First-principles data

When NbBiRa2O6 [R-3] is calculated with hybrid DFT (HSE06), the magnetic moment is 0.0 μB per atom.
We ran r2SCAN+rVV10 on matlockite-type SmOCl and found that its volume per atom is 18 Å³/atom. When it is measured, the volume is 17.76 Å³/atom (diffraction).
We ran r2SCAN+rVV10 on Sr2NHF2 [P3m1] and found that its crystallographic density D_x is 4.27 g/cm³, its energy relative to competing phases is 39 meV/atom and its cohesive energy per atom is 4.67 eV per atom.
When I2O5 [Pc] is calculated with DFT (r2SCAN), the crystallographic density D_x is 4.86 g/cm³, the energy relative to competing phases is 15 meV/atom and the cohesive energy per atom is 2.59 eV per atom. When I2O5 (P21/c) is measured, the density is 4.98 g/cm³ (298 K).
We ran DFT (r2SCAN) on ZnYCsSe3 [Cmcm] and found that its calculated energy gap is 2.6 eV. Experiment gives it a band gap of 2.29 eV ((001) face, optical).
We ran DFT (r2SCAN) on UPt2GaSi [P4/nmm] and found that its E_f is -0.9 eV per atom.
We ran r2SCAN+U on Mo2GdSrO6 [P2_1] and found that its crystallographic density D_x is 6.92 g/cm³ and its energy relative to competing phases is 19 meV/atom.
We ran DFT (r2SCAN) on CsAuUNTe [P4/nmm] and found that its volume per atom is 27 Å³/atom.
When Pb3S2I2 [C2/m] is calculated with rev-vdW-DF2, the calculated energy gap is 1.3 eV.
We ran DFT (r2SCAN) on Be5Fe [F-43m] (no spin) and found that its crystallographic density D_x is 3.46 g/cm³, its cohesive energy per atom is 3.92 eV per atom and its electronic DOS g(E_F) is 0.89 per eV per atom. When Be5Fe (phase not stated) is measured, the density is 3.289 g/cm³ (X-ray density).
We ran r2SCAN+rVV10 on GaMn2AgSe4 [Pmn2_1] and found that its crystallographic density D_x is 5.10 g/cm³, its energy relative to competing phases is 13 meV/atom and its cohesive energy per atom is 3.70 eV per atom.
We ran HSE06+D3 on BaSiOTe2 [P2_12_12_1] and found that its calculated minimum direct band gap is 2.68 eV and its crystallographic density D_x is 5.33 g/cm³.
We ran hybrid DFT (HSE06) on PbLi2O3 [C2/c] and found that its calculated energy gap is 2.3 eV.
When CoYN2 [I-42d] is calculated with DFT (r2SCAN), the magnetic moment is 0.0 μB per atom.
We ran DFT (r2SCAN) on orthorhombic MoCaO3 (no spin) and found that its crystallographic density D_x is 5.21 g/cm³, its cohesive energy per atom is 5.82 eV per atom and its electronic DOS g(E_F) is 0.50 per eV per atom. Experimentally, MoCaO3 (perovskite type, Pnma) has a density of 5.171 g/cm³ (X-ray cell volume).
When NaCaCrO3 [Fddd] is calculated with r2SCAN+U, the E_f is -2.5 eV per atom.
When SrN [P-62m] (no spin) is calculated with r2SCAN+rVV10, the calculated energy gap is 0.9 eV.
When CuLi2F5 [C2/c] is calculated with DFT (r2SCAN), the calculated energy gap is 1.5 eV.
We ran DFT-PBE on CdNaSb [Pnma] and found that its magnetic moment is 0.0 μB per atom.
When InAlI4 [I41/a] is calculated with optB86b-vdW, the E_f is -0.6 eV per atom.
We ran hybrid DFT (HSE06) on BePbGeO4 [Cm] and found that its calculated energy gap is 5.2 eV.
When CrRa4O5 [Cmcm] is calculated with r2SCAN+U+rVV10, the calculated minimum direct band gap is 1.72 eV.
When Cd3Hg2S4Cl2 [Cm] is calculated with r2SCAN+rVV10, the E_f is -0.7 eV per atom.
We ran DFT (r2SCAN) on HfTc3B2 [P6/mmm] and found that its crystallographic density D_x is 10.55 g/cm³, its energy relative to competing phases is 242 meV/atom, its cohesive energy per atom is 6.59 eV per atom and its electronic DOS g(E_F) is 0.70 per eV per atom.
When Au2SrNa [Cmcm] (no spin) is calculated with DFT-PBE, the volume per atom is 27 Å³/atom.
We ran DFT (r2SCAN) on AuCe4N4Br3 [P4mm] and found that its bulk modulus is 42 GPa.
When EuBa2O3 [R-3m] is calculated with r2SCAN+rVV10 (remark: the magnetic order is undecided), the magnetic moment is 0.0 μB per atom.
When BiClF8 [P2/c] is calculated with r2SCAN+D4, the E_f is -1.5 eV per atom.
When WSrBa2O6 [F-43m] is calculated with DFT (r2SCAN), the crystallographic density D_x is 6.23 g/cm³, the energy relative to competing phases is 242 meV/atom and the cohesive energy per atom is 5.84 eV per atom.
When PbClF [Fddd] is calculated with hybrid DFT (HSE06), the calculated minimum direct band gap is 4.54 eV, the crystallographic density D_x is 5.74 g/cm³ and the energy relative to competing phases is 99 meV/atom. Experiment gives PbClF (P4/nmm) an optical gap of 4.59 eV (single crystal, transmission edge). Experiment gives PbClF (matlockite, P4/nmm) a density of 7.16 g/cm³ (calculated from measured cell, X-ray cell).
We ran DFT (r2SCAN) on CuLiAsO4 [Imma] and found that its crystallographic density D_x is 5.00 g/cm³, its energy relative to competing phases is 43 meV/atom and its cohesive energy per atom is 4.23 eV per atom.
When FeRbO2 [I-42d] is calculated with DFT-PBE, the crystallographic density D_x is 4.17 g/cm³, the energy relative to competing phases is -124 meV/atom and the cohesive energy per atom is 4.49 eV per atom.